{"compound": "Cs2ReI2Cl4", "space_group": "I4/mmm, No. 139", "method": "r²SCAN+rVV10", "calculated E_gap [eV]": 1.91}
{"compound": "NaCHN4·H2O", "space_group": "Pmma, No. 51", "method": "HSE06", "calculated E_gap [eV]": 6.08}
{"compound": "FrTcF8", "space_group": "P4/nmm, No. 129", "method": "HSE06", "calculated E_gap [eV]": 2.61}
{"compound": "Y3SbO7", "space_group": "Cmcm, No. 63", "method": "GW (G0W0@r²SCAN)", "calculated E_gap [eV]": 5.51}
{"compound": "C10H8CoN2O6V2", "space_group": "P-1, No. 2", "method": "HSE06", "calculated E_gap [eV]": 3.20}
{"compound": "FrCeCdSe3", "space_group": "Cmcm, No. 63", "method": "HSE06", "calculated E_gap [eV]": 3.00}
{"compound": "Sc4SnTe4", "space_group": "C2/m", "method": "HSE06", "calculated E_gap [eV]": 0.00}
{"compound": "Ce2UNpN6", "space_group": "P21/c", "method": "HSE06", "calculated E_gap [eV]": 1.04}
{"compound": "AlSiAsSe", "space_group": "P3m1", "method": "HSE06", "calculated E_gap [eV]": 1.51}
{"compound": "LiSr2LaTe4", "space_group": "P2/m", "method": "HSE06", "calculated E_gap [eV]": 1.59}
{"compound": "Ag5AsO6", "space_group": "C2/m", "method": "r²SCAN", "calculated E_gap [eV]": 0.00}
{"compound": "Zr4InAlN2", "space_group": "P-6m2, No. 187", "method": "r²SCAN", "calculated E_gap [eV]": 0.00}
{"compound": "La8CoPt2", "space_group": "C2/m", "method": "r²SCAN", "calculated E_gap [eV]": 0.00}
{"compound": "TlDyP2Se6", "space_group": "P2_1, No. 4", "method": "HSE06", "remark": "4f levels left out", "calculated E_gap [eV]": 2.06, "expt.": "band gap = 2.03 eV (powder, diffuse reflectance)"}
{"compound": "K2AgUSe4", "space_group": "P2/m, No. 10", "method": "HSE06", "calculated E_gap [eV]": 0.60}
{"compound": "K4MnMo3O12", "space_group": "P-1, No. 2", "method": "r²SCAN+U", "calculated E_gap [eV]": 3.00}
{"compound": "Fr4KBr5", "space_group": "I4/m, No. 87", "method": "HSE06", "calculated E_gap [eV]": 5.03}
{"compound": "CdAl4O7", "space_group": "C2/c, No. 15", "method": "GW (G0W0@r²SCAN)", "calculated E_gap [eV]": 6.13}
{"compound": "tantalum nickel sulfide", "space_group": "Cmcm, No. 63", "method": "HSE06", "calculated E_gap [eV]": 0.43, "expt.": "band gap = 0.3 eV (single crystal, 15 K, electronic Raman scattering)"}
{"compound": "Ca2H3Cl", "space_group": "P-3m1, No. 164", "method": "HSE06", "calculated E_gap [eV]": 2.56}
{"compound": "Rb2CoBr5", "space_group": "Pmmm, No. 47", "method": "HSE06", "calculated E_gap [eV]": 0.00}
{"compound": "MnCo3B4", "space_group": "Pm, No. 6", "method": "r²SCAN", "calculated E_gap [eV]": 0.00}
{"compound": "Sc3WO7", "space_group": "C2221", "method": "HSE06", "calculated E_gap [eV]": 1.50}
{"compound": "Cu2CdGeTe2Se2", "space_group": "C2, No. 5", "method": "HSE06", "calculated E_gap [eV]": 0.79}
{"compound": "Mn(BH4)2", "space_group": "I41/acd", "method": "HSE06", "calculated E_gap [eV]": 5.30}
{"compound": "In2GaI3", "space_group": "Immm", "method": "HSE06", "calculated E_gap [eV]": 1.51}
{"compound": "Cs3Ag2UBr9", "space_group": "P-3m1, No. 164", "method": "HSE06", "calculated E_gap [eV]": 1.81}
{"compound": "Sr12Fe8O27", "space_group": "P-1, No. 2", "method": "HSE06", "calculated E_gap [eV]": 0.00}
{"compound": "C9H10ClCuNO3P", "space_group": "P-1", "method": "r²SCAN+rVV10", "calculated E_gap [eV]": 2.48}
{"compound": "Ba2PdAl2", "space_group": "R-3m, No. 166", "method": "r²SCAN", "calculated E_gap [eV]": 0.00}
{"compound": "EuV2O6", "space_group": "C2/m, No. 12", "method": "HSE06", "calculated E_gap [eV]": 0.20}
{"compound": "MgSn(SO4)3", "space_group": "R3c, No. 161", "method": "HSE06", "calculated E_gap [eV]": 4.60}